Calculated properties

Calculations on rhombohedral BiMnO₃ (R3, #146) with PET-OMat-S (machine-learned potential) (remark: not the ground state; without LO-TO splitting) yield a top optical phonon of 494 cm-1. Experiment gives BiMnO3 (C2/c) a highest zone-centre phonon of 637 cm⁻¹ (at 300 K, by Raman spectroscopy, on a single crystal).

Calculations on hexagonal CoS (P6₃/mmc, #194) (under 2 GPa pressure) with rSCAN yield a density of states within about 0.2 eV of the Fermi level of 0.639 states/eV per atom.

Calculations on orthorhombic Hf₂LaO₇Y (Imma, #74) with SevenNet-l3i5 (machine-learned potential) (remark: without LO-TO splitting) yield a top optical phonon of 755 cm-1.

With r2SCAN, we obtain for orthorhombic Hf₂O₈SiZr (Pmm2, #25) a volume of 10.7 Å³/atom.

With PBEsol, we obtain for orthorhombic Cu₂KO₄Y (Amm2, #38) a density of states within about 0.2 eV of the Fermi level of 0.259 states/eV per atom and a spin polarisation near the Fermi level of 15.22 %.

Calculations on tetragonal Cr₂NaO₄ (I4₁/amd, #141) (in the NaMo₂O₄ lattice) with PBE (remark: doubtful: the average over energy may be far from the value at the Fermi level itself, and can even change the other way) yield a density of states within about 0.4 eV of the Fermi level of 0.544 states/eV per atom.

With PET-OMAD-S (machine-learned potential), we obtain for orthorhombic GeIrPd₅Si₂ (Amm2, #38) (under biaxial strain of +3% in the (010) plane) an energy relative to the unstrained cell of 11.40 meV/atom and a mean in-plane stress, positive in tension of 4.376 GPa.

Calculations on trigonal CPb₂SeTe₅ (P3m1, #156) with rev-vdW-DF2 yield a density of 7.348 g/cm³, a mean distance to the nearest neighbour of 2.895 Å, a lattice constant a of 4.157 Å and a lattice constant c of 17.26 Å.

With MACE-MPA-0 (machine-learned potential), we obtain for BiFeO3 (R3c) (+1.5% biaxial strain in the (0001) plane) (remark: not the ground state) a volume of 13.4 Å³/atom. As measured, unstrained BiFeO3 (R3c) has a volume of 12.40 Å³/atom (10 K, diffraction).

With r2SCAN+rVV10, we obtain for monoclinic MoSSe (C2/m, #12) (+2% (100) biaxial strain, out-of-plane dimension fixed) a mean electron mass of 0.63 m_e.

Calculations on rhombohedral In₂N₅Sc₂Y (R3̄m, #166) (+1% uniaxial deformation along [11̄00]) with PBEsol yield a hole mass (harmonic mean over directions) of 0.416 m_e, an energy relative to the unstrained cell of 1.135 meV/atom and a uniaxial stress, positive in tension of 2.965 GPa.

Calculations on zinc-blende GaP (F-43m) (+2.4% biaxial strain in the (001) plane) with MACE-MPA-0 (machine-learned potential) yield a lowest optical phonon at the zone centre (negative if imaginary) of 315.8 cm⁻¹.

With PBE+U, we obtain for monoclinic Li₂NbO₈V₃ (Cc, #9) a net moment of 0.00 μB/atom.

With PBEsol, we obtain for D022 Al₃Ta (I4/mmm, #139) a resistivity times mean free path, ρλ (in the basal plane) of 56.12 10⁻¹⁶ Ω m² and a resistivity times mean free path, ρλ (along c) of 40.45 10⁻¹⁶ Ω m².

With PBE, we obtain for trigonal Co₃Cu₂Ru (P3m1, #156) a volume of 11.9 Å³/atom.

With PET-MAD-S 1.6+D3(BJ) (machine-learned potential), we obtain for tetragonal Mg₂OS (P4/mmm, #123) (under biaxial strain of -0.5% in the (001) plane) a volume of 13.5 Å³/atom.

With LDA, we obtain for a sheet of MoWS4 an electron affinity of 4.38 eV.

Calculations on cubic BaTiO3 (Pm-3m) (-3.6% uniaxial strain along [111]) with HSE03 yield a theoretical band gap of 2.74 eV. In the lab, unstrained BaTiO3 (Pm-3m) shows a band gap of 3.41 eV (thermal gap from high-temperature equilibrium conductivity (above 600 C), conductivity minimum vs PO2).

Calculations on tetragonal GeO₈SiZr₂ (I4̄, #82) (-2.4% uniaxial deformation along [110]) with PW91 yield a theoretical smallest direct gap of 4.001 eV.

With PBEsol, we obtain for WMoSi4 (Cmme) (-2% biaxial strain in the (010) plane) a longest distance from W to its first shell of neighbours of 2.636 Å and a strain normal to the (010) plane of 0.829 %.

With PBE+rVV10L, we obtain for monoclinic Fe₅Ge₂MnSn₂ (Cm, #8) (+2% uniaxial deformation along [100]) a net moment of 1.11 μB/atom.

With r2SCAN, we obtain for tetragonal Br₅Cs₃Zn (I4/mcm, #140) (-4.5% (001) biaxial strain, out-of-plane dimension fixed) a theoretical smallest direct gap of 4.498 eV.

Calculations on orthorhombic Ga₂LiNaSe₄ (C222₁, #20) with PET-OMat-S (machine-learned potential) yield an energy of formation of -0.85 eV/atom.

With rSCAN, we obtain for CsCl-type MoTa a volume of 16.6 Å³/atom.

Calculations on rhombohedral BaMnO₃ (R3m, #160) (under biaxial strain of +3% in the (0001) plane) with optB88-vdW yield a net moment of 0.20 μB/atom.

With PBEsol, we obtain for Cs2AgCoF6 (Fm-3m) a net moment of 0.35 μB/atom.

Calculations on monoclinic AsCrP (C2/m, #12) (+1.5% [010]/[001] shear strain) with PBEsol yield a density of states within about 0.2 eV of the Fermi level of 0.265 states/eV per atom, an energy relative to the unstrained cell of 0.854 meV/atom and a shear stress of 1.367 GPa.

With PBE, we obtain for LiLaRu2O6 (P4/mmm) (at 5 GPa) (remark: doubtful) a spin polarisation near the Fermi level of 10.54 % and a largest spin moment on one atom of 0.326 μB.

With SevenNet-0 (machine-learned potential), we obtain for tetragonal In₅N₂Sb₃ (I4̄m2, #119) (remark: doubtful: it relaxed to a cell whose proportions differ from the given one's by over 8%) a shear modulus (Hill average) of 3.60 GPa, a Young's modulus (Hill average) of 10.57 GPa, an elastic constant C11 of 57.50 GPa, an elastic constant C12 of 55.36 GPa, an elastic constant C13 of 52.51 GPa and an elastic constant C33 of 62.46 GPa.

Calculations on cubic FeLaSe₃ (Pm3̄m, #221) with SCAN yield a density of states within about 0.2 eV of the Fermi level of 0.715 states/eV per atom, a spin polarisation near the Fermi level of -64.48 % and a largest spin moment on one atom of 3.107 μB.

Calculations on monoclinic In₃Li₅O₄ (C2/m, #12) with vdW-DF-cx yield a density of states within about 0.4 eV of the Fermi level of 0.185 states/eV per atom.

Calculations on Cu3Au-type Ni₃Pt with r2SCAN yield a volume of 11.9 Å³/atom.